First-principles data

Crystal & Space group & Case & Theory & Remark & Result & observed \\
\hline
triclinic ZnPtCrO$_3$ & P$\bar{1}$ & - & r2SCAN+U & - & formation energy -1.58 eV per atom & - \\
orthorhombic Sr$_3$AuPO$_2$ & Pmm2 & - & r2SCAN & - & density 5.68 g cm⁻³; formation energy with respect to competing phases 93 meV atom⁻¹; energy of cohesion 4.61 eV per atom; total DOS at the Fermi energy 0.08 per eV per atom & - \\
trigonal La$_2$MoO$_6$ & P$\bar{3}$m1 & - & HSE06 & - & theoretical energy gap 3.47 eV & La2MoO6 (I-42m): band gap 3.65 eV (powder, absorption edge from reflection spectrum) \\
Na2LiVO4 & I-4 & - & r2SCAN & - & theoretical energy gap 4.29 eV & - \\
CuFeSc2O5 & P63/mmc & - & r2SCAN+U & - & density 4.45 g cm⁻³; formation energy with respect to competing phases 28 meV atom⁻¹ & - \\
tetragonal Mn$_4$FeSiB$_2$ & I4/mcm & - & r2SCAN & - & V/N 10.1 Å3/atom & - \\
monoclinic Y$_2$BiO$_5$ & P2$_1$/c & - & r2SCAN+rVV10 & - & density 6.64 g cm⁻³; formation energy with respect to competing phases 115 meV atom⁻¹; energy of cohesion 6.00 eV per atom & - \\
orthorhombic BiFe$_2$O$_5$ & Pbam & double counting: following, bands: pbesol, kelvin: 600 & PBEsol+DMFT at 600 K, paramagnetic & - & paramagnetic DFT+DMFT gap 0.2 eV; maximum persistent local moment μ$_{loc}$ (one Cartesian component, paramagnetic DMFT) 4.62 μB; largest DMFT instantaneous local moment m$_{inst}$ along the spin quantisation axis 4.66 μB & - \\
BiFe3O6 & Pc & - & r2SCAN+U+rVV10 & - & density 7.03 g cm⁻³; formation energy with respect to competing phases 40 meV atom⁻¹ & - \\
CaHf5Pd & I4/mmm & - & r2SCAN & - & density 10.27 g cm⁻³; formation energy with respect to competing phases 57 meV atom⁻¹; energy of cohesion 5.60 eV per atom; total DOS at the Fermi energy 1.07 per eV per atom & - \\
hexagonal VRu$_2$B & P6$_3$/mmc & - & r2SCAN & - & magnetization M 0.38 μB per atom & - \\
ScZr3N5 & Cmcm & no spin & r2SCAN & - & density 5.93 g cm⁻³; energy of cohesion 6.87 eV per atom & - \\
Mo4Ir5Ge & Cmcm & - & r2SCAN & - & V/N 14.8 Å3/atom & - \\
tetragonal MgB$_4$O$_6$F$_2$ & P4$_1$2$_1$2 & - & r2SCAN+rVV10 & - & shear modulus 67 GPa; modulus of elasticity in tension 164 GPa & - \\
Cs7LiSn8 & Pa-3 & - & r2SCAN & - & V/N 47.8 Å3/atom & - \\
tetragonal Mn$_2$TiO$_6$ & P4$_2$/mnm & - & r2SCAN & not an altermagnet & transport spin polarization for the optimal current direction 0.00 %; max. AM spin splitting 0.00 eV; average AM spin splitting 0.000 eV & - \\